Computed values

At the r²SCAN + SOC level, electrons in LaAg(CO3)2 (C2/c) shows a highest power factor over relaxation time (300 K) of 3.8 ×10¹⁰ W/(m K² s), a highest power factor over relaxation time (600 K) of 10 ×10¹⁰ W/(m K² s) and a highest power factor over relaxation time (900 K) of 16 ×10¹⁰ W/(m K² s). According to r²SCAN+rVV10 and r²SCAN, Ba₂InTe₅Y (Cmc2₁, No. 36) has a mean longitudinal polar phonon of 17 meV. At the DFT-r2SCAN level, Al₅AuS₈ (F4̄3m, No. 216) shows a mean on site force constant (Au) of 76 N/m, a mean on site force constant (Al) of 146 N/m and a mean on site force constant (S) of 162 N/m. At the HSE06 + SOC level, holes in F₂OTe (P2₁, No. 4) shows a Seebeck coefficient at 900 K (doping 1e+18 per cm³) of 762 μV/K, a Seebeck coefficient at 900 K (doping 1e+19 per cm³) of 564 μV/K, a Seebeck coefficient at 900 K (doping 1e+20 per cm³) of 366 μV/K and a Seebeck coefficient at 900 K (doping 1e+21 per cm³) of 174 μV/K. At the DFT-r2SCAN level, BaIrO₆Rh (P312, No. 149) shows a mean phonon frequency (Ba) of 82 cm-1, a mean phonon frequency (Rh) of 256 cm-1, a mean phonon frequency (Ir) of 193 cm-1 and a mean phonon frequency (O) of 436 cm-1. According to r²SCAN+rVV10, Nd₂S₂Te (P3̄m1, No. 164) has a rms displacement along one axis at 0 K (Nd) of 0.037 Å, a rms displacement along one axis at 0 K (Te) of 0.040 Å and a rms displacement along one axis at 0 K (S) of 0.051 Å. According to DFT-r2SCAN, monoclinic AgS₂Sb (C2/c, No. 15) has a volume of 24.3 Å³/atom. Experimentally, it has a volume of 23.17 Å³/atom (diffraction). At the DFT-r2SCAN level, Mg₃O₆Te (R3, No. 146) (remark: signs depend on the cell's orientation) shows a piezoelectric stress coefficient (e11) of 0.20 C/m², a piezoelectric stress coefficient (e14) of -0.06 C/m², a piezoelectric stress coefficient (e15) of 0.19 C/m², a piezoelectric stress coefficient (e22) of 0.09 C/m², a piezoelectric stress coefficient (e31) of -0.02 C/m² and a piezoelectric stress coefficient (e33) of 0.46 C/m².